We ran r2SCAN on Ni$_3$ErSi$_2$ [#191] and found that its electronic density of states near the Fermi level (within about 0.4 eV) is 0.962 states/eV per atom, its spin polarisation of the electronic states near the Fermi level is -44.06 % and its largest on-site spin moment is 2.663 μ_B.
When an Al substitutional on Si (site 1 of 3) in Mn$_{11}$Si$_5$ [#221] (1 of 10 replaced) is calculated with r2SCAN (remark: doubtful: the cells may be in different spin or electronic states, so their differences needn't come from the stated change), the substitutional energy is -2.00 eV.
We ran vdW-DF-cx on LiLaSn2 [Cmcm] and found that its electronic density of states near the Fermi level (within about 0.4 eV) is 0.305 states/eV per atom.
We ran BEEF-vdW on a Cl substitutional on O (site 2 of 4) in MnCaGe$_2$O$_7$ [#5] (1 of 21 replaced) and found that its cell spin magnetic moment is 9.999 μ_B and its largest on-site spin moment is 3.520 μ_B.
When the CuPt$_2$Co$_2$(110) surface [#44] (slab thickness = 4.3 Å) is calculated with PET-OMat-S (machine-learned potential), the E$_{surf}$ is 1.60 J m⁻².
We ran SevenNet-l3i5 (machine-learned potential) on AuY$_5$Se$_4$ [#87] (remark: without LO-TO splitting) and found that its highest-frequency Γ mode without LO–TO splitting is 179 cm⁻¹.
When ZnMnSc$_6$N$_2$ [#155] is calculated with PBEsol, the density ρ is 4.228 g cm⁻³, the average nearest-neighbour interatomic distance is 2.306 angstrom, the lattice constant a is 6.135 angstrom, the unit-cell edge length c is 15.11 angstrom, the mean separation ⟨d⟩ between zinc and its 3 closest neighbors is 2.756 angstrom and the mean separation ⟨d⟩ between manganese and its 3 closest neighbors is 2.730 angstrom.
When a neutral Al vacancy defect (site 1 of 4) in Al$_2$ScN$_3$ [#156] (periodic cell with 48 atoms) is calculated with PBEsol, the cell spin magnetic moment is 1 μ_B and the largest on-site spin moment is 0.239 μ_B.
When AlIn$_3$N$_2$AsP [#1] is calculated with r2SCAN, the electronic density of states near the Fermi level (within about 0.4 eV) is 0.040 states/eV per atom and the energy relative to the composition-weighted average of In$_3$AlN$_2$As$_2$ and In$_3$AlN$_2$P$_2$ in their Pm forms is 2.608 meV per atom.
When FeCuI$_4$ [#5] is calculated with BEEF-vdW, the largest on-site spin moment is 3.453 μ_B.
We ran PBEsol on the (10-10) surface of MnNi3Ga2 [P-3m1] (14.0 Å film) and found that its electronic density of states near the Fermi level (within about 0.2 eV) is 0.596 states/eV per atom, its spin polarisation of the electronic states near the Fermi level is -22.43 % and its largest on-site spin moment is 3.340 μ_B.
We ran PBEsol on the (11-20) surface of Ti4InGeC2 [P-6m2] (4.6 Å film) and found that its E$_{surf}$ is 2.46 J m⁻².
We ran mBEEF on the Bi$_2$Mg$_2$Ba(101) surface [#139] (slab thickness = 4.4 Å) and found that its VBM depth below vacuum is 4.03 eV.
We ran PBEsol on AlRh$_2$Mo [#123] and found that its compression modulus is 252 GPa.
We ran HISS on Y5RhAu4 [P4/mmm] and found that its computed band gap is 0.00 eV.
We ran HSE06 on a Si substitutional on Ga in Ga$_3$Sc$_{10}$As$_3$ [#189] (1 of 6 replaced) and found that its electronic density of states near the Fermi level (within about 0.4 eV) is 0.438 states/eV per atom.
We ran r2SCAN on the HgTm(110) surface [#221] (slab thickness = 5.2 Å) (remark: doubtful: the cells may be in different spin or electronic states, so their differences needn't come from the stated change) and found that its electronic density of states near the Fermi level (within about 0.2 eV) is 1.833 states/eV per atom and its spin polarisation of the electronic states near the Fermi level is -62.44 %.
When IrSbTe [Pca21] is calculated with MACE-MPA-0 (machine-learned potential), the modulus of rigidity (Hill average) is 73.18 GPa, the aggregate Young's modulus Y (VRH) is 183.0 GPa, the highest Gamma-point phonon wavenumber of the calculated cell is 194.7 cm⁻¹, the Poisson's ratio from the Hill-averaged bulk and shear moduli is 0.250, the longitudinal acoustic velocity (polycrystalline average) is 4.511 km s⁻¹ and the speed of sound (shear waves, polycrystal) is 2.604 km s⁻¹.
When the AgK$_2$Cs$_3$Sb$_2$(11$\bar{2}$0) surface [#166] (slab thickness = 9.3 Å) is calculated with r2SCAN, the VBM depth below vacuum is 2.56 eV.
We ran r2SCAN+D3(BJ) on 2H-tungsten disulfide [#194] and found that its lattice constant a is 3.169 angstrom and its unit-cell edge length c is 12.40 angstrom. As measured, it has a = 3.155, c = 12.35 Å (hexagonal).
We ran PBEsol on MnV$_{15}$ [#65] and found that its electronic density of states near the Fermi level (within about 0.4 eV) is 1.474 states/eV per atom.
When In$_3$AuCo$_2$Ni$_4$ [#6] is calculated with r2SCAN, the formation energy from the elements is 0.06 eV atom⁻¹.
We ran BEEF-vdW on Pd substituting for Co in CoPt3 [Pm-3m] (1 in 8) (remark: doubtful: it includes the strain energy of another functional's geometry) and found that its substitutional energy is 0.02 eV.
When the Al$_2$Ga$_3$P$_3$Sb$_2$(100) surface [#44] (slab thickness = 8.1 Å) is calculated with HSE06, the VBM depth below vacuum is 5.56 eV.
When a neutral Al vacancy defect (site 1 of 2) in AlB$_2$N$_3$ [#6] (periodic cell with 48 atoms) is calculated with r2SCANh (remark: doubtful), the computed largest gap near E$_F$ is 1.913 eV.
When CaGeO3 perovskite [Pnma] is calculated with LDA (remark: doubtful: it includes the strain energy of another functional's geometry), the formation energy from the elements is -2.70 eV atom⁻¹. Experiment gives CaGeO3 (P-1) a formation enthalpy of -1280 kJ/mol (298 K, thermochemical tables).
We ran PBEsol on SnCdS$_2$ [#186] and found that its stiffness matrix element C13 is 26.45 GPa, its stiffness matrix element C33 is 92.82 GPa, its stiffness matrix element C44 is 9.12 GPa, its Poisson's ratio from the Hill-averaged bulk and shear moduli is 0.376, its longitudinal acoustic velocity (polycrystalline average) is 3.387 km s⁻¹ and its speed of sound (shear waves, polycrystal) is 1.510 km s⁻¹.
We ran HSE06 on a (110) thin film of RhTa$_4$ (film thickness ~10 Å, {310}-oriented with respect to the parent cubic axes, V in place of the outermost Ta) and found that its electronic density of states near the Fermi level (within about 0.2 eV) is 0.538 states/eV per atom, its spin polarisation of the electronic states near the Fermi level is -12.12 % and its largest on-site spin moment is 2.485 μ_B.
When the (100) surface of La4HfAs5 [I4] (4.7 Å film) is calculated with optB88-vdW (remark: doubtful: it includes the strain energy of another functional's geometry), the E$_{surf}$ is 1.22 J m⁻².
We ran HSE12s on the BiSnIn(11$\bar{2}$0) surface [#156] (slab thickness = 8.5 Å) and found that its WF is 4.15 eV.
When the ZrCrCN(11$\bar{2}$0) surface [#160] (slab thickness = 7.9 Å) is calculated with PET-OMat-S (machine-learned potential) (remark: not the ground state), the E$_{surf}$ is 2.23 J m⁻².
We ran PBEsol+DMFT on neutral Co on the Ag site in AgCoMo$_6$ [#200] (periodic cell with 32 atoms) and found that its largest lasting magnetic moment of any d shell in the paramagnetic regime is 0.537 μ_B and its maximum equal-time d-shell moment is 1.777 μ_B.